Task: estimate the PBEsol result for GaInAg2Pt4 (No. 123).
Answer: energy of formation -0.31 eV/atom

Task: estimate the HSE06 result for Sn2AgNi (No. 11) (-3% uniaxial strain parallel to [010]).
Answer: volume 19.3 Å³/atom

Q: What does LDA give for Ag4HF3 (Pm-3m)?
A: The theoretical smallest direct gap is 0.640 eV.

Task: estimate the r2SCAN result for TiZnCl6 (No. 225).
Answer: shear modulus (Hill average) 18.71 GPa, Young's modulus (Hill average) 49.48 GPa, elastic constant C11 74.59 GPa, elastic constant C12 32.26 GPa and elastic constant C44 17.24 GPa

Task: estimate the LDA result for PdFeS2 (No. 187) (-3% uniaxial strain parallel to [0001]).
Answer: net moment 0.00 μB/atom

Task: estimate the HSE06 result for InScO3 (No. 10).
Answer: theoretical band gap 3.09 eV

Q: What does r2SCAN-L give for Ru2BaAsP (No. 107)?
A: The density of states within about 0.2 eV of the Fermi level is 0.364 states/eV per atom.

Task: estimate the WC result for Pd2NiIn (P4/mmm) (on the lattice of Pd2AuIn).
Answer: net moment 0.14 μB/atom

Q: What does r2SCAN give for CoTaGe2 (No. 129) (in the HfCoGe2 lattice)?
A: The density of states within about 0.2 eV of the Fermi level is 0.499 states/eV per atom, the shear modulus (Hill average) is 83.17 GPa, the Young's modulus (Hill average) is 205.4 GPa, the elastic constant C11 is 226.9 GPa, the elastic constant C12 is 85.37 GPa and the elastic constant C13 is 82.66 GPa.

Task: estimate the r2SCAN result for CoFeNi8 (No. 65) (in the Rh8FeCo lattice).
Answer: theoretical band gap 0.00 eV

Task: estimate the SevenNet-l3i5 (machine-learned potential) result for ZnCuTe2 (No. 156).
Answer: energy of formation -0.22 eV/atom

Q: What does r2SCAN give for MgZnPbSnTe4 (P2/m)?
A: The lattice constant a is 7.539 Å, the lattice constant b is 4.327 Å, the lattice constant c is 7.581 Å, the density is 6.587 g/cm³, the mean distance to the nearest neighbour is 3.005 Å and the β of the conventional cell is 109.3 °.

Q: What does PBEsol give for In5Cu3Co2 (No. 156) (4 GPa)?
A: The theoretical band gap is 0.00 eV.

Q: What does r2SCAN give for AgPd2Eu2 (No. 15) (remark: without LO-TO splitting)?
A: The top optical phonon is 174 cm-1.

Task: estimate the rVV10 result for C11H17NO3 (No. 1) (+1.5% uniaxial strain parallel to [001]) (remark: doubtful).
Answer: mean electron mass 5.05 m_e

Q: What does r2SCAN give for SrLuF5 (Immm) (on the lattice of SrScF5) (remark: doubtful)?
A: The hole mass (harmonic mean over directions) is 3.712 m_e.

When CoUAs2 (P4/nmm) is measured, the net moment is 0.45 μB/atom (roughly).
Q: What does PBEsol give for CoUAs2 (No. 129)?
A: The net moment is 0.48 μB/atom.

Task: estimate the LDA result for GaAlAgLiS4 (No. 82).
Answer: energy of formation -0.99 eV/atom

Q: What does SevenNet-0+D3(BJ) (machine-learned potential) give for SnHf4S5Se5 (No. 156)?
A: The lowest optical phonon at the zone centre (negative if imaginary) is 13.37 cm⁻¹.

Q: What does PBEsol give for Nb3Si5C8 (No. 156)?
A: The density of states within about 0.4 eV of the Fermi level is 0.351 states/eV per atom.

Task: estimate the r2SCAN result for In2Si2O7 (No. 11) (+1.5% uniaxial strain parallel to [100]) (remark: doubtful).
Answer: hole mass (harmonic mean over directions) 3.758 m_e

Q: What does MGGAC give for Mg2Pb2SnSe5 (I4/mmm)?
A: The mean electron mass is 0.16 m_e.

Task: estimate the r2SCAN result for Tl4O5Te (No. 87).
Answer: energy of formation -0.99 eV/atom

Task: estimate the SevenNet-l3i5 (machine-learned potential) result for Na2Hg2GeSn (No. 187) (remark: doubtful: it relaxed to a cell whose proportions differ from the given one's by over 8%).
Answer: bulk modulus 34 GPa

In the lab, unstrained SrO (rock-salt, Fm-3m) shows a refractive index of 1.87 (at 589 nm).
Task: estimate the r2SCAN result for SrO (No. 194) (-1% equibiaxial strain in (11-20)).
Answer: reflectance at 589 nm 10.80 %, refractive index at 589 nm 1.979, extinction coefficient at 589 nm 0.000, refractive index at 193 nm 1.827 and extinction coefficient at 193 nm 1.030

Task: estimate the PET-OMat-S (machine-learned potential) result for La4PdPS2 (P2/m).
Answer: volume 26.8 Å³/atom

Task: estimate the r2SCAN result for Sr2RhCoSi2 (P-4m2) (+1.2% biaxial strain in the (001) plane).
Answer: lattice constant a 4.033 Å, lattice constant c 8.950 Å, density 4.487 g/cm³, mean distance to the nearest neighbour 2.631 Å, shortest distance from Sr to its first shell of neighbours 3.234 Å and longest distance from Sr to its first shell of neighbours 3.364 Å

Task: estimate the r2SCAN result for InRhCe (No. 189) (-0.75% equibiaxial strain in (0001)).
Answer: density of states within about 0.2 eV of the Fermi level 1.353 states/eV per atom, energy relative to the unstrained cell 1.132 meV/atom and mean in-plane stress, positive in tension -0.774 GPa

Q: What does r2SCAN give for LiHSe (Pmc21)?
A: The volume is 18.3 Å³/atom.

Task: estimate the mBJ result for Ti2SiGeO8 (No. 51).
Answer: hole mass (harmonic mean over directions) 2.070 m_e

Task: estimate the PBEsol result for Ruddlesden-Popper TiSr2O4 (+4.5% [110]/[001] shear strain) (remark: doubtful).
Answer: mean electron mass 0.59 m_e

Task: estimate the PBEsol+DMFT result for InPd2Mn (No. 225) (+1% equibiaxial strain in (001)).
Answer: largest lasting moment of a d shell in the paramagnet 3.982 μB and largest instantaneous moment of a d shell 4.064 μB